Simulation summary

β-Ge3N4 (P63/m), -1.5% uniaxial strain along [0001] by SevenNet-l3i5+D3(BJ) (machine-learned potential) -> mean atomic volume 12.4 Å³/atom
B7N6P (I-4m2), +2.25% biaxial strain in the (001) plane by GFN1-xTB (tight binding) -> calculated band-gap energy 2.80 eV
L12 ThRh3 by r2SCAN+SOC -> mean atomic volume 17.3 Å³/atom [expt.: volume 17.73 Å³/atom (diffraction)]
TmAg2In (Fm-3m) by DFT-PBEsol -> density 10.13 g/cc, average nearest-neighbor distance 2.985 Å, a 6.893 Å, Ag-site bond length averaged over the 8 nearest neighbours 2.985 Å [expt.: a = 6.867 Å (diffraction)]